Calculated properties

Compound & Symmetry & System & Theory & Remark & Result & experimental value \\
\hline
InGaS3 & R-3, rhombohedral & - & DFT-PBEsol & - & electron band mass 0.07 m0 & - \\
ordered Ba0.5Sr0.5Zr0.5Ti0.5O3 & Pmm2, orthorhombic & - & rigid-ion Morse (force field) & doubtful & mean atomic volume 13.5 Å³ per atom & - \\
ordered WS1.5Se0.5 & Pm, monoclinic & two-dimensional (2D) nanosheet, 2 ML & r2SCAN+D3(BJ) & doubtful & VBM depth below vacuum 5.38 eV & - \\
WSSe & P-3m1, trigonal & two-dimensional (2D) nanosheet, 1 monolayer & vdW-DF-cx & - & theoretical Eg^dir 1.810 eV & WSSe (alloy, P63/mmc): optical gap = 1.77 eV (1 layer, micro-photoluminescence peak) \\
η-Zn2Mg(10-10) & P63/mmc, hexagonal & 4.5-Å-thick slab & DFT-PBEsol & doubtful & E_vac − EF 3.82 eV & - \\
Fe9Th2Gd & R3m, rhombohedral & - & PET-OMat-S (machine-learned potential) & - & vt (polycrystal) 1.779 km/s; ΘD (elastic) 238.2 K & - \\
ordered In0.5Ga0.5N(010) & Pmc21, orthorhombic & 11.7-Å-thick slab & PBE0@PBE & - & electron affinity (EA) 4.15 eV & - \\
LiNa5Cl4Br2 & C2, monoclinic & - & PET-MAD-S 1.6 (machine-learned potential) & - & shear modulus (VRH average) 14.77 GPa; Young's modulus (Voigt–Reuss–Hill average) 37.28 GPa; maximum zone-centre phonon frequency ω_max of the modelled cell 246.7 cm-1; alloy formation enthalpy from the Immm parent compounds Li3Cl2Br and Na3Cl2Br 8.677 meV/atom; ν_VRH 0.262; polycrystalline longitudinal sound velocity 4.205 km/s & - \\
4H-carborundum(10-10) & - & 5.4 Å layer with hydrogen surface passivation & DFT-PBE & - & VBM depth below vacuum 5.10 eV & - \\
In2SrAs2 & P63/mmc, hexagonal & phosphorus incorporated on the arsenic sublattice (PAs), substitution level 1/12 & MACE-MPA-0 (machine-learned potential) & - & energy of substitution 0.04 eV & - \\
CoAl & - & (110) film, about 8 Å thick, with Fe for the outermost Al & DFT-PBEsol & - & E_vac − EF 5.06 eV & - \\
ordered In0.5Ga0.5S0.5Se0.5 & R3m, rhombohedral & two-dimensional (2D) nanosheet, 1 monolayer & PBE+D3(BJ) & - & electron affinity (EA) 4.47 eV & - \\
CoCuSi2 & Pmc21 & - & PET-OMat-S (machine-learned potential) & doubtful: it relaxed to a cell whose proportions differ from the given one's by over 8%; without LO-TO splitting & top zone-centre optical mode 401 cm-1 & - \\
Ta2WMoSi8 & Cmm2 & (010) surface, 8.0 Å film & DFT-PBEsol & - & E_surf 2.40 J m-2 & - \\
Ti & P6/mmm & (10-10) surface, 14.5 Å film & DFT-PBE & - & theoretical E_gap 0.00 eV & bulk Ti (P63/mmc): band gap = 0 eV (a metal, no gap) \\
ZnScInO4(11-20) & R3m, rhombohedral & 5.1-Å-thick slab & DFT (r2SCAN) & doubtful: it includes the strain energy of another functional's geometry & E_surf 1.29 J m-2 & - \\